Calculated properties

AM05 predicts that a (001)-oriented tetragonal LuAgTe2 surface (space group P-42_1m, tetragonal) (9.2 Å thick) has an IP of 5.23 eV.
DFT (PBEsol) predicts that orthorhombic RbCa2Cl5 (space group Immm, orthorhombic) has a theoretical band gap Eg of 4.76 eV.
r2SCANh gives monoclinic Ba5CrN5 (space group C2/m, monoclinic) a theoretical largest eigenvalue gap in the neighborhood of the Fermi level of 0.554 eV and a theoretical energy separation between the highest filled and lowest empty states of 0.541 eV.
r2SCAN+SOC gives cubic Ta15W (space group Pm-3m, cubic) a near-Fermi-level density of states (DOS, window half-width ≈ 0.4 eV) of 1.235 states/eV per atom.
vdW-DF3-opt2 predicts that tetragonal Nb2Pt (space group P4/nmm, tetragonal) has a volume per atom of 17.0 A^3/atom.
DFT (PBEsol) gives a neutral ruthenium-on-gallium antisite defect in cubic RuCoGa2 (space group Fm-3m, cubic) (32-atom supercell, elemental reference states) a formation energy of 1.73 eV.
DFT (PBEsol) gives a neutral tin-on-silicon antisite defect (next to 4 Ge) in orthorhombic SnSi7C2Ge6 (space group Imm2, orthorhombic) (supercell size: 32 atoms) a near-Fermi-level density of states (DOS, window half-width ≈ 0.4 eV) of 0.251 states/eV per atom.
HSE06 hybrid DFT predicts that rhombohedral Pd2Zn3 (space group R-3m, rhombohedral) (remark: doubtful) has a near-Fermi-level density of states (DOS, window half-width ≈ 0.4 eV) of 0.180 states/eV per atom.
r2SCAN meta-GGA gives a film with its surfaces parallel to the (001) planes of NbRhPt3 (~8 Å thick ({110} of the parent tetragonal lattice), outermost Nb replaced by V) an E_vac − EF of 5.13 eV.
HISS predicts that a neutral O vacancy in TlSbO3 (space group R-3) (30-atom cell) has a theoretical largest eigenvalue gap in the neighborhood of the Fermi level of 2.634 eV and a theoretical energy separation between the highest filled and lowest empty states of 2.634 eV.
r2SCAN meta-GGA predicts that a neutral Li vacancy in Li2HgSiSe4 (space group I-42m) (32-atom cell) (remark: doubtful) has a net spin magnetisation per cell of 0.336 μ_B and a max. atomic spin moment ms of 0.041 μ_B.
HSE06 hybrid DFT predicts that a (110)-oriented tetragonal TaMo8 surface (space group I4/mmm, tetragonal) (20.0 Å thick) has an E_vac − EF of 4.58 eV.
r2SCAN meta-GGA predicts that a (110)-oriented monoclinic Ba2Nb2O7 surface (space group C2/m, monoclinic) (12.4 Å thick) has a theoretical band gap Eg of 4.62 eV.
HISS+SOC gives a (010)-oriented orthorhombic ZnInNO surface (space group Pmc2_1, orthorhombic) (11.6 Å thick) a theoretical band gap Eg of 1.61 eV.
DFT (PBEsol) predicts that a film with its surfaces parallel to the (10-11) planes of Pt2Sn5 (roughly 8 angstroms thick) has an E_vac − EF of 4.24 eV.
SevenNet-l3i5 (machine-learned potential) predicts that Co7Ga3 (space group C2/m) (remark: without LO-TO splitting) has a highest optical phonon frequency at Γ of 273 cm-1.
HSE06+D3 predicts that rhombohedral Sn2PtS6 (space group R-3, rhombohedral) has a lattice parameter along the a axis of 6.234 Å, a lattice constant c of 17.67 Å, a crystallographic density Dx of 5.234 g/cm³, a mean nearest-neighbour (NN) spacing of 2.413 Å and a mean interlayer distance of 5.890 Å.
HSE06 hybrid DFT predicts that a (11-20)-oriented rhombohedral YAgAl4Ge2 surface (space group R-3m, rhombohedral) (8.4 Å thick) (remark: doubtful: it includes the strain energy of another functional's geometry) has a surface energy γ of 1.06 J/m^2.
PET-OMat-S (machine-learned potential) predicts that tetragonal Cs2GeCl5I (space group I4mm, tetragonal) has an elastic tensor component C44 of 4.86 GPa, a VRH Poisson's ratio of 0.271, a longitudinal sound speed in the polycrystalline material of 2.062 km s⁻¹, an aggregate shear-wave velocity VS of 1.156 km s⁻¹ and an elastic-constant Debye temperature TD of 116.4 K.
DFT (PBEsol) predicts that triclinic Fe2Bi5O12 (space group P-1, triclinic) (remark: not the ground state; doubtful: it relaxed to a cell whose proportions differ from the given one's by over 8%) has a near-Fermi-level density of states (DOS, window half-width ≈ 0.4 eV) of 0.293 states/eV per atom, a spin polarisation of the electronic states near the Fermi level of -31.50 % and a max. atomic spin moment ms of 1.789 μ_B.
r2SCAN meta-GGA gives a neutral hafnium-on-tin antisite defect in a sheet of HfSnPtSe6 (supercell size: 36 atoms) an electron affinity (EA) of 4.86 eV.
r2SCAN+D3(BJ) predicts that Cl substituting for Se (site 2 of 2) in MgZnSe2 (space group Pmc21) (1 in 16) has an energy of substitution of 1.33 eV.
HSE06 hybrid DFT predicts that a neutral aluminum vacancy defect in orthorhombic CsAlCl4 (cesium tetrachloroaluminate) (space group Pnma, orthorhombic) (supercell size: 24 atoms) has a maximum displacement of a host atom from its unrelaxed position of 2.693 Å.
HSE06 hybrid DFT gives a (110)-oriented rock-salt neptunium monoselenide surface (6.0 Å thick) (remark: doubtful: it includes the strain energy of another functional's geometry) a surface energy γ of 0.33 J/m^2.
r2SCAN meta-GGA gives a substitutional silicon impurity at the phosphorus site in tetragonal InGa2AlP4 (space group I-4, tetragonal) (1 out of 16) a lattice parameter along the a axis of 5.562 Å, a lattice constant c of 11.23 Å, an average of the 4 shortest interatomic distances from the doping site of 2.453 Å and a change in average atomic volume of 0.597 %.
HSEsol gives tetragonal Ca2RhN2 (space group I4/mmm, tetragonal) a theoretical band gap Eg of 0.00 eV.
DFT (PBEsol) gives a substitutional germanium impurity at the silicon site (next to 1 Rh, 1 Si and 7 Y) in triclinic Y3RhSi3 (space group P-1, triclinic) (1 out of 12) an energy of substitution of -0.10 eV.
HSE06 hybrid DFT gives a neutral phosphorus-on-nickel antisite defect in monoclinic Cs2NiP2S6 (space group P2_1/c, monoclinic) (44-atom supercell, elemental reference states) a formation energy of 3.12 eV.
HISS gives a substitutional tungsten impurity at the molybdenum site in trigonal Ta5Mo (space group P-3m1, trigonal) (1 out of 6) a near-Fermi-level density of states (DOS, window half-width ≈ 0.4 eV) of 0.812 states/eV per atom.
HSE06 hybrid DFT predicts that a neutral Cl vacancy (4-fold site) in KMgCl3 (space group P4/mbm) (40-atom cell) has a theoretical largest eigenvalue gap in the neighborhood of the Fermi level of 4.154 eV, a theoretical energy separation between the highest filled and lowest empty states of 1.139 eV, a net spin magnetisation per cell of 1 μ_B and a max. atomic spin moment ms of 0.063 μ_B.
r2SCAN meta-GGA gives L12 TiIr3 (space group Pm-3m) a volume per atom of 14.3 A^3/atom. As measured, it has a volume of 14.36 Å³/atom (diffraction).
mBEEF predicts that a (100)-oriented tetragonal LaRhGa surface (space group P4/nmm, tetragonal) (8.6 Å thick) has a near-Fermi-level density of states (DOS, window half-width ≈ 0.2 eV) of 0.679 states/eV per atom.